Crystal	Symmetry	System	Functional	Remark	Result	measured
InGa2P3	#119	-	PBE0@PBE	-	theoretical widest gap near the Fermi level 2.594 eV; theoretical gap between filled and empty levels 2.594 eV	-
Ti2Si3C5	#156	substitutional Nb on the Ti site (site 1 of 2), 25% Nb	HSE06	doubtful: the moment doesn't fit the electron count, so bands are partly filled on this k-mesh	theoretical widest gap near the Fermi level 0.626 eV; theoretical gap between filled and empty levels 0.000 eV; net spin moment of the cell 0.875 μB; largest spin moment on one atom 0.397 μB	-
GeSiN2O	#8	neutral Si interstitial, 30-atom cell	HSE06@PBE	-	theoretical widest gap near the Fermi level 2.397 eV; theoretical gap between filled and empty levels 2.397 eV	-
SnS2	#227	-	PBEsol	-	theoretical widest gap near the Fermi level 1.065 eV; theoretical gap between filled and empty levels 1.065 eV	SnS2 (P-3m1): band gap 2.28 eV (single crystal, 300 K, indirect, XPS and IPES)
CdZnSSe	#156	-	PBEsol+D3(BJ)	-	theoretical widest gap near the Fermi level 0.475 eV; theoretical gap between filled and empty levels 0.475 eV	Cd0.5Zn0.5S0.5Se0.5 (wurtzite, P63mc): band gap 2.43 eV (film, 300 K, optical transmission)
BiSb3Se2Te4	-	substitutional Ge on the Sb site (site 2 of 3) in a sheet, 1 in 6	SCAN	-	theoretical widest gap near the Fermi level 0.767 eV; theoretical gap between filled and empty levels 0.000 eV	-
Al2PAs	P3m1	neutral As vacancy (site 3 of 3), 48-atom cell	HSE06	-	theoretical widest gap near the Fermi level 0.673 eV; theoretical gap between filled and empty levels 0.000 eV	-
YSc2InN4	R3m	neutral Sc vacancy (site 1 of 2), 32-atom cell	BLYP	doubtful: the moment doesn't fit the electron count, so bands are partly filled on this k-mesh	theoretical widest gap near the Fermi level 1.100 eV; theoretical gap between filled and empty levels 0.000 eV	-